Rb3Au3Sb2 (R-3m) by r²SCAN+rVV10 => dE_g/dP -84.7 meV/GPa, calculated band-gap deformation potential dE_g/d ln V 1.86 eV, calculated change in the smallest direct energy gap per unit volumetric strain -0.11 eV, bulk modulus 22.0 GPa
RbCr3O8 (C2/m) by r²SCAN+U => dE_g/dP 19.2 meV/GPa, calculated band-gap deformation potential dE_g/d ln V -0.48 eV, calculated change in the smallest direct energy gap per unit volumetric strain 0.16 eV, volume scaling exponent of the magnetic moment -0.05, bulk modulus 25.0 GPa
NaC10NF14 (P-1) by r²SCAN+rVV10 => dE_g/dP 45.9 meV/GPa, calculated band-gap deformation potential dE_g/d ln V -0.71 eV, calculated change in the smallest direct energy gap per unit volumetric strain -0.79 eV, bulk modulus 15.5 GPa
KV5Se8 (Cm) by r²SCAN => dE_g/dP 10.0 meV/GPa, calculated band-gap deformation potential dE_g/d ln V -0.54 eV, calculated change in the smallest direct energy gap per unit volumetric strain -0.60 eV, volume scaling exponent of the magnetic moment 0.30, bulk modulus 54.2 GPa
CaMg6ZnO8 (P4/mmm) by r²SCAN => dE_g/dP 38.1 meV/GPa, calculated band-gap deformation potential dE_g/d ln V -6.05 eV, bulk modulus 159 GPa
Ba2IrTaO6 (Fm-3m) by r²SCAN => dE_g/dP 24.0 meV/GPa, calculated band-gap deformation potential dE_g/d ln V -4.51 eV, calculated change in the smallest direct energy gap per unit volumetric strain -4.52 eV, bulk modulus 188 GPa
BaNi(SO4)2 (C2/m) by r²SCAN+U => dE_g/dP 15.6 meV/GPa, calculated band-gap deformation potential dE_g/d ln V -0.75 eV, calculated change in the smallest direct energy gap per unit volumetric strain -0.89 eV, volume scaling exponent of the magnetic moment 0.00, bulk modulus 48.2 GPa
C10H8ClCuN2S (P-1) by r²SCAN+rVV10 => dE_g/dP 15.1 meV/GPa, calculated band-gap deformation potential dE_g/d ln V -0.22 eV, calculated change in the smallest direct energy gap per unit volumetric strain -0.53 eV, bulk modulus 14.2 GPa
ordered SnSe0.5S1.5 (Pm) by r²SCAN+rVV10 => dE_g/dP -21.4 meV/GPa, calculated band-gap deformation potential dE_g/d ln V 0.53 eV, calculated change in the smallest direct energy gap per unit volumetric strain 0.25 eV, bulk modulus 24.6 GPa
Na5AuO2Se (P4/mmm) by r²SCAN => dE_g/dP -29.3 meV/GPa, calculated band-gap deformation potential dE_g/d ln V 1.12 eV, calculated change in the smallest direct energy gap per unit volumetric strain 0.63 eV, bulk modulus 38.2 GPa
C10H11MnO3 (P2_1/m) by r²SCAN+rVV10 => dE_g/dP -9.6 meV/GPa, calculated band-gap deformation potential dE_g/d ln V 0.12 eV, calculated change in the smallest direct energy gap per unit volumetric strain 0.01 eV, bulk modulus 12.0 GPa
C12H20N4O12P4 (P-1) by r²SCAN+rVV10 => dE_g/dP 74.1 meV/GPa, calculated band-gap deformation potential dE_g/d ln V -1.46 eV, calculated change in the smallest direct energy gap per unit volumetric strain -1.31 eV, bulk modulus 19.6 GPa
SrZrO3 (Imma) by r²SCAN => dE_g/dP 18.2 meV/GPa, calculated band-gap deformation potential dE_g/d ln V -2.92 eV, bulk modulus 160 GPa; vs experimental value: SrZrO3 (Pnma): bulk modulus 157 GPa (powder, quoted from McKnight et al. and Knight and Bull)
AgRhF4 (C2/c) by r²SCAN => dE_g/dP -46.1 meV/GPa, calculated band-gap deformation potential dE_g/d ln V 1.54 eV, calculated change in the smallest direct energy gap per unit volumetric strain 1.33 eV, bulk modulus 33.5 GPa
Ba4MnRuO8 (Cmmm) by r²SCAN+U => dE_g/dP -12.4 meV/GPa, calculated band-gap deformation potential dE_g/d ln V 1.32 eV, calculated change in the smallest direct energy gap per unit volumetric strain 4.87 eV, volume scaling exponent of the magnetic moment 0.29, bulk modulus 106 GPa
CsYTe4 (P4/nbm) by r²SCAN+rVV10 => dE_g/dP -26.4 meV/GPa, calculated band-gap deformation potential dE_g/d ln V 0.78 eV, calculated change in the smallest direct energy gap per unit volumetric strain 1.28 eV, bulk modulus 29.7 GPa